Simulation summary

Crystal  Symmetry  System  experiment  Theory  Remark  Result
PtGeSeTe  P4/mmm  -  -  GGA-PBEsol  -  average vF 9.595 10⁵ m/s
cubic Ag2O  Pn-3m  under uniaxial strain of -0.8% in the [110] direction  -  PET-OMat-S (machine-learned potential)  -  frequency of the lowest Γ-point optical mode (negative values denote imaginary frequencies) 32.14 cm^-1
SnSe2  -  2D sheet, biaxially strained in plane by +6%  -  GGA-PBEsol  without LO-TO splitting  highest-frequency Γ mode without LO–TO splitting 231 cm^-1
Co3Sn2S2  R-3m  spins ferromagnetic  Co3Sn2S2 (rhombohedral shandite, R-3m): ordered moment = 0.3 μB (for Co, earlier transport measurements as cited)  GGA-PBE  -  largest atomic spin magnetic moment 0.350 μB